Simulation summary

GGA-PBEsol predicts that ZnMnTe2 [P-4m2, #115] (remark: not the ground state; doubtful: it includes the strain energy of another functional's geometry) has a ΔE relative to Pnnm of -86.68 meV atom⁻¹.
GGA-PBE gives CuInAl [F-43m] a bulk modulus B_0 of 74 GPa.
r²SCAN predicts that Hg2O [Pn-3m, #224] (pressurized to 1 GPa) has an average volume per atom of 22.9 Å³ per atom.
GFN1-xTB (tight binding) gives NbMoSe4 [P-6m2] (-1.5% biaxial strain in the (0001) plane) (remark: doubtful: it relaxed to a cell whose proportions differ from the given one's by over 8%) a density of states N(E) averaged over approximately E_F ± 0.2 eV of 0.785 states/eV per atom, a strain energy per atom of 3.409 meV atom⁻¹ and a half-trace of the in-plane stress tensor (compression negative) of -2.049 GPa.
GGA-PBEsol gives InCo3BiS2 [R-3m] (+3% biaxial strain in the (0001) plane, other dimensions held) a mean nearest-neighbour distance of 2.323 Å, a shortest In–X distance (X in the first shell) of 2.719 Å and a maximum first-shell bond length around indium of 2.719 Å.
Experiment gives In0.5Ga1.5O3 (alloy, monoclinic beta-Ga2O3 type (dominant), C2/m) a band gap of 4.55 eV (film). GGA-PBE gives Ga3InO6 [Cm, #8] (ε = -3% along [100], all other strain components zero) a computed min. direct gap of 1.868 eV.
GGA-PBE gives a sheet of VS2 a mean nearest-neighbour distance of 2.364 Å, a thickness between the outermost atoms of 2.981 Å, a lattice parameter a of 3.178 Å and a mean distance between the vanadium site and the 6 closest atoms of 2.364 Å.
LDA gives AlInN2 [P3m1, #156] a lattice parameter a of 3.285 Å, a length of lattice vector c of 10.77 Å, a ρ of 5.604 g/cc and a mean nearest-neighbour distance of 1.955 Å.
GGA-PBEsol predicts that HgPb2S2Te [P3m1, #156] (remark: without LO-TO splitting) has a highest Γ-point phonon frequency of 219 cm-1.
GGA-PBEsol predicts that Zn3SeTe2 [P-3m1, #164] has an average volume per atom of 21.2 Å³ per atom.
Measurements on Si0.5Ge0.5 (diamond-type random alloy, Fd-3m) find a highest zone-centre phonon of 490 cm⁻¹ (film, 300 K, Raman scattering). PET-OMAD-S (machine-learned potential) gives SiGe [P3m1, #156] (ε_biax = +1.5% in the (0001) plane, all other strains zero) (remark: without LO-TO splitting) a highest Γ-point phonon frequency of 450 cm-1.
LDA predicts that Al2GaIn2Sb5 [Cm, #8] has an average volume per atom of 30.3 Å³ per atom.
GGA-PBEsol predicts that HfSiO4 [P-4m2, #115] (fixed HfTiO4 cell) has a mean nearest-neighbour distance of 1.937 Å and a mean distance between the silicon site and the 4 closest atoms of 1.900 Å.
GGA-PBEsol gives ScLaBiFeO6 [R3] (remark: doubtful) a conduction-band effective mass of 2.79 m_e.
PBE+D3 gives Al7SrBaGe [P4mm, #99] (ε_biax = +3% in the (001) plane, all other strains zero) a computed band gap of 0.00 eV.
As measured, GaP (P63mc) has a band gap of 2.19 eV (nanostructure, film, 10 K, photoluminescence excitation). GGA-PBEsol predicts that wurtzite GaP [P63mc, #186] has a computed min. direct gap of 1.290 eV.
GGA-PBEsol predicts that Ga2Cu2S3Se [C2, #5] (remark: without LO-TO splitting) has a highest Γ-point phonon frequency of 354 cm-1.
PBE+U gives VCsSe2O6 [Cc, #9] a computed gap between occupied and unoccupied bands at the sampled k-points (may overestimate the band gap, reported as 0 below 0.1 eV) of 1.94 eV.
LDA predicts that AgSb2AlS5 [P3m1, #156] has an average volume per atom of 19.7 Å³ per atom.
GGA-PBE gives TiZrCa2O6 [I4/m, #87] (remark: without LO-TO splitting) a highest Γ-point phonon frequency of 799 cm-1.
GGA-PBEsol predicts that Ge3Si [P3m1, #156] (+3.6% shear deformation between [1-100] and [0001]) has a lowest optical-branch frequency at the BZ center (negative for an imaginary mode) of 57.43 cm-1.
LDA predicts that GaAl4InN6 [P3m1, #156] (+3% equibiaxial strain in (10-10)) has a length of lattice vector c of 15.93 Å, a ρ of 4.483 g/cc, a mean nearest-neighbour distance of 1.930 Å, a shortest In–X distance (X in the first shell) of 2.072 Å, a maximum first-shell bond length around indium of 2.218 Å and a strain perpendicular to the (10-10) plane of -1.938 %.
GGA-PBE predicts that SrGaGeH [P3m1] (+2% biaxial strain in the (10-10) plane) has a lowest optical-branch frequency at the BZ center (negative for an imaginary mode) of 100.1 cm-1.
PBE+U predicts that NiCdCuF6 [P-31c, #163] has a lattice parameter a of 5.291 Å and a length of lattice vector c of 9.702 Å.